First-principles data

CsLiPtSe3 (P21/m) was studied in vdW-DF-cx, where its calculated Eg equals 0.48 eV.
Within r2SCANh, CsFeF4 (#123) is found to have a calculated Eg of 4.10 eV.
Within r2SCAN+rVV10, KAg2TaSe4 (#40) is found to have an average volume per atom of 29.1 Å³/atom.
Within r2SCAN+rVV10, NaSmB4O8 (#18) is found to have an average volume per atom of 10.9 Å³/atom.
LuIrSi (#62) was studied in DFT-PBE, where its total magnetic moment per atom equals 0.00 μB/atom.
Within DFT (r2SCAN), SrRh2Ge2 (I4/mmm) is found to have a modulus of elasticity in shear of 60 GPa and a Young's modulus of elasticity of 147 GPa.
In the lab, K2Na2Gd4Nb2O13 (C2/c) shows a volume of 14.74 Å³/atom (294 K, diffraction). Within DFT (r2SCAN), K2Na2Gd4Nb2O13 (#15) is found to have an average volume per atom of 14.7 Å³/atom.
Ni2GaO4 (#74) was studied in r2SCAN+U, where its maximum magnetic moment on an individual atom equals 1.73 Bohr magnetons, its saturation magnetisation μ_0M_s equals 0.17 T, its magnitude of the spin polarization at the Fermi level equals 100 % and its FM stabilisation energy against the most favourable competing order equals -26.9 meV per magnetic atom.
Tm6In2B (#225) was studied in DFT-PBEsol, where its E_form equals -0.36 eV per atom.
(SBrF2)(BF4) (#1) was studied in r2SCAN+D4, where its density equals 2.64 g/cm^3 and its energy relative to the most stable decomposition products equals 27 meV/atom.
CaTiF5 (C2/c) was studied in a test of r2SCAN+U's magnetic order (no splitting calculated), where its average altermagnetic splitting ⟨ΔE⟩ from HSE06 equals 0.000 eV.
La3SnSe3 (P4/nmm) was studied in r2SCAN+rVV10, where its average volume per atom equals 28.5 Å³/atom.
Within G₀W₀@HSE06, Cs2S (#194) is found to have a lowest direct HSE06+G0W0 bandgap of 4.44 eV and a minimum direct gap minus fundamental gap (G0W0 on HSE06) of 0.08 eV.
Within DFT (r2SCAN), MnCu2Zn (P4/mmm) is found to have a calculated Eg of 0.00 eV.
Within DFT (r2SCAN), Ba3Ir(CN)3 (#174) is found to have an average volume per atom of 22.0 Å³/atom.
Within hybrid DFT (HSE06), Tl2SbF5 (#63) is found to have a calculated direct gap Eg^dir of 4.54 eV.
NaVTeO6 (#46) was studied in hybrid DFT (HSE06), where its calculated direct gap Eg^dir equals 3.46 eV.
Si3As4 (#215) was studied in DFT (r2SCAN), where its energy relative to the most stable decomposition products equals 68 meV/atom.
Within DFT (r2SCAN), Gd3AuN (Pm-3m) is found to have a density of 10.23 g/cm^3, an energy relative to the most stable decomposition products of 66 meV/atom, an atomisation energy per atom of 5.07 eV per atom and a density of states at the Fermi level of 0.51 per eV per atom.
Within r2SCAN+U, Cs2NiO3 (C2/c) is found to have a density of 5.40 g/cm^3 and an energy relative to the most stable decomposition products of 104 meV/atom.
NaMnF4 (P21/c) was studied in r2SCAN+rVV10, where its E_form equals -2.98 eV per atom.
Na4Ba2O(PO4)2 (#139) was studied in DFT (r2SCAN), where its average volume per atom equals 15.7 Å³/atom.
Bi2HgF8 (#12) was studied in DFT (r2SCAN), where its E_form equals -2.31 eV per atom.
Within DFT (r2SCAN), Zr2Co3Al (#164) is found to have an E_form of -0.42 eV per atom.